Calculated properties

Calculations on orthorhombic Zn2GeSiAs4 (No. 17) with r²SCAN+rVV10 yield an average volume per atom of 21.8 Å3/atom. With optB86b-vdW, we obtain for orthorhombic BeNF7 (No. 36) an average volume per atom of 12.4 Å3/atom. With r2SCAN, we obtain for trigonal CsKTeO3 (No. 164) an average volume per atom of 22.6 Å3/atom. In experiments on TiGeSb (P4/nmm), the volume is 18.76 Å³/atom (295 K, diffraction). With r2SCAN, we obtain for TiGeSb (P4/nmm) an average volume per atom of 18.8 Å3/atom.